compound  symmetry  case  theory  remark  result  measured
CaSnO3  R-3, No. 148  -  DFT-PBEsol  -  lattice parameter a 5.506 Å; unit-cell parameter c 15.23 Å; calculated density 5.151 g/cc; mean NN distance 2.106 Å; shortest interatomic distance d_min 2.062 Å  a = 5.487, c = 15.287 Å (diffraction); CaSnO3 (perovskite type, Pnma): density = 5.572 g/cm³ (X-ray cell volume)
Y3Sc2InN6  P3m1, No. 156  Hf replacing Y (site 3 of 3), substituted fraction x = 1/9  PET-OMAD-S+D3(BJ) (machine-learned potential)  -  substitutional energy -0.70 eV  -
Si2GeO6  C222  -  DFT-PBE  doubtful: it includes the strain energy of another functional's geometry  ΔH_mix relative to SiO2 (P6222) and GeO2 (P6222) 6.671 meV atom⁻¹  -
GaAs  P3m1, No. 156  Fe replacing Ga, substituted fraction x = 1/18  SevenNet-0 (machine-learned potential)  -  substitutional energy 1.59 eV  -
Ta3Ti5Si8  Pmm2  -  DFT-PBE  -  DOS near EF (about ±0.4 eV) 0.593 states/eV per atom  -
B2AsSb  R3m, No. 160  neutral B vacancy (next to 3 As and 1 Sb), 28 atoms per supercell, pure elements as reference  DFT (LDA)  doubtful: it includes the strain energy of another functional's geometry  formation enthalpy 1.76 eV  -
CsCl-type CsBr  -  -  DFT-PBE  -  V/N 42.1 Å³/atom  -
ε-InSe  -  ultrathin sheet, thickness 1 layer  r2SCAN+rVV10  -  electron affinity 4.27 eV  InSe (layered, R3m): electron affinity = 4.45 eV (few layers)
Ga4AlN3P2  Cm, No. 8  C replacing N (next to 3 Al and 1 Ga), substituted fraction x = 1/9  DFT-PBEsol  -  lattice parameter a 5.875 Å; b-axis length 3.392 Å; unit-cell parameter c 14.47 Å; mean distance between the dopant and its 4 nearest neighbours 2.001 Å; volumetric strain based on volume per atom -0.468 %  -
SnGeO4  Cmmm  (010) surface, 6.6 Å film  DFT-PBEsol  -  ionization energy 7.72 eV  -
HfSi7C8  Pm, No. 6  N replacing C (site 6 of 8), 12.5% N-doped  DFT-PBEsol  -  calculated widest gap in the density of states around EF 1.215 eV; calculated occupied-unoccupied gap 0.000 eV  -
ordered Cd0.5Zn0.5S0.5Se0.5  Pmm2, No. 25  Al replacing Zn, 25% Al-doped, +2% (010) epitaxial strain ({100} in tetragonal indexing)  DFT-PBE  -  lattice parameter a 4.101 Å; b-axis length 4.156 Å; unit-cell parameter c 6.004 Å; mean distance between the dopant and its 4 nearest neighbours 2.415 Å; volumetric strain based on volume per atom 1.030 %  -